We ran HSEsol on a (110)-oriented surface of thorite (thorium orthosilicate) (film 5.0 angstroms in thickness) and found that its electron affinity χ is 2.59 eV. We ran PW91 on the (100) surface of ZrBrCl in P4/nmm (11.6 Å film) (remark: doubtful: it includes the strain energy of another functional's geometry) and found that its surface energy σ is -0.28 J/m². We ran PET-OMAD-S (machine-learned potential) on a (010)-oriented surface of Nb2S5 in Pmmn, orthorhombic (film 7.5 angstroms in thickness) and found that its surface energy σ is 0.60 J/m². We ran DFT-PBE on MgGeO3 (magnesium metagermanate) in C2/m, monoclinic (remark: doubtful) and found that its hole effective mass m_h* harmonically averaged over directions is 3.449 m₀. When a (11-20)-oriented surface of AgGaO2 (silver gallate) in P3m1, trigonal (film 4.8 angstroms in thickness) is calculated with DFT-PBE (remark: doubtful: the cells may differ in a second way, such as a distortion that only some of them made, so their differences needn't come from the stated change), the ionization potential (IP) is 6.24 eV. We ran hybrid DFT (HSE06) on a 2D slab of orthorhombic germanium(II) sulfide (4 layers thick) and found that its theoretical min. direct gap is 2.128 eV. When bulk GeS (Pnma) is measured, the smallest direct gap is 1.7 eV (single crystal, 20 K, photoreflectance). When the (110) surface of L10 FeNi in P4/mmm (7.0 Å film) is calculated with DFT-PBEsol, the net spin moment is 1.68 Bohr magnetons per atom. We ran rev-vdW-DF2 on a neutral Se vacancy (VSe) (site 5 of 7) in TiPt3SSe7 in Pm, monoclinic (24-atom supercell, referenced to the pure elements) (remark: doubtful: it includes the strain energy of another functional's geometry) and found that its energy of formation is 1.77 eV. We ran RPBE on a (10-10)-oriented surface of HfTiN2 in P-3m1, trigonal (film 10.5 angstroms in thickness) and found that its vacuum work function is 3.54 eV. When substitutional Mg on the Ag site (MgAg) in CoAg in R-3m, rhombohedral (1 of 16 replaced) is calculated with DFT-PBEsol, the cell length a is 2.665 Å, the unit-cell edge length c is 13.37 Å, the mean dopant-site bond length (CN = 12) is 2.678 Å and the lattice volume change on a per-atom basis is -0.186 %. When a neutral Ta vacancy (VTa) (site 1 of 2) in Ta3NbS8 in Cm, monoclinic (24-atom supercell, referenced to the pure elements) is calculated with DFT (LDA) (remark: doubtful: it includes the strain energy of another functional's geometry), the energy of formation is 5.89 eV. When Ta4InTe4Se4 in F-43m, cubic is calculated with DFT (r2SCAN), the theoretical VBM–CBM gap is 0.00 eV. We ran DFT (LDA) on F substituting for O in α-SnO in P4/nmm (1 in 16) (remark: doubtful: it includes the strain energy of another functional's geometry) and found that its substitutional energy is -0.31 eV. We ran MACE-MPA-0 (machine-learned potential) on SrHf3O6 in R3m and found that its V/N is 13.3 A^3/atom. When CsRbAl2As2O7 in Imm2, orthorhombic is calculated with MACE-MPA-0 (machine-learned potential), the bulk elastic modulus is 44 GPa. When Zr3Ru3VSi2 in P-62m, hexagonal is calculated with DFT-PBE, the formation energy from the elements is -0.72 eV atom⁻¹. We ran DFT-PBEsol on substitutional Cu on the Mn site (CuMn) in MnS (manganese monosulfide) in R-3m, rhombohedral (1 of 14 replaced) and found that its total spin moment per cell is 4 μB and its maximum spin magnetic moment on a single atom is 3.927 μB. We ran PET-MAD-S 1.6 (machine-learned potential) on Hf5ZrAlGaN2 in Cm, monoclinic and found that its G_VRH is 88.86 GPa, its VRH Young's modulus is 217.0 GPa, its maximum phonon frequency at Γ (simulation cell) is 515.1 cm⁻¹ and its energy of mixing ΔE_mix (reference states: Hf5ZrAl2N2 and Hf5ZrGa2N2, both in space group Cm) is 0.054 meV/atom. We ran HSE06@PBE on a (001)-oriented surface of Ta2O5 (tantalum(V) oxide) in C2/m, monoclinic (film 6.9 angstroms in thickness) and found that its theoretical VBM–CBM gap is 4.57 eV. When bulk Ta2O5 (Amm2) is measured, the band gap is 4.0 eV (powder, diffuse reflectance). When WGeSi in I4mm, tetragonal is calculated with PET-OMat-S (machine-learned potential), the lowest optical-branch frequency at the BZ center (negative for an imaginary mode) is 174.1 cm⁻¹. We ran DFT-PBEsol on a (010)-oriented surface of MgCd2Te3 in Imm2, orthorhombic (film 13.7 angstroms in thickness) and found that its mean NN distance is 2.773 Å, its height difference between the highest and lowest nuclei in the film is 11.86 Å and its shortest interatomic distance is 2.757 Å. When Hg3MgS3Se in Pm is calculated with PET-MAD-S 1.6 (machine-learned potential), the V/N is 26.2 A^3/atom. We ran rVV10 on a neutral Mo vacancy in 2H-MoS2 in P63/mmc (24-atom cell) (remark: doubtful: the moment doesn't fit the electron count, so bands are partly filled on this k-mesh) and found that its theoretical ε(lowest unoccupied) − ε(highest occupied) is 0.000 eV. We ran DFT (r2SCAN) on a neutral native Al interstitial (Al_i) in Al (aluminium) (periodic cell with 27 atoms) (remark: doubtful: the k-mesh, or the interpolation on it, may be too coarse) and found that its D(E) averaged from about 0.4 eV below to about 0.4 eV above E_F is 0.440 states/eV per atom.